First-principles data

With DFT (PBEsol), we obtain for Al2Ca2MgTl4 [#2] a N(E) within ~0.4 eV of EF of 0.423 states/eV per atom.
With RPA@r2SCAN, we obtain for vanadium hemicarbide [#164] a formation energy of -0.5 eV per atom. When V2C (phase not stated) is measured, the formation enthalpy is -147.5 kJ/mol (298 K).
With DFT (PBEsol), we obtain for copper(I) ferrite [#194] (spins parallel) a length of lattice vector a of 2.780 angstrom, a c lattice constant of 11.54 angstrom, a crystal density of 6.508 g/cm³ and a ⟨dNN⟩ of 1.864 angstrom. In experiments on CuFeO2 (delafossite, R-3m), the density is 5.41 g/cm³ (natural mineral).
Calculations on dipalladium silicide [#194] (at 15 GPa) with r2SCAN meta-GGA yield an atomic volume of 13 Å³/atom. In the lab, Pd2Si (P-62m) at ambient pressure shows a volume of 13.94 Å³/atom (diffraction).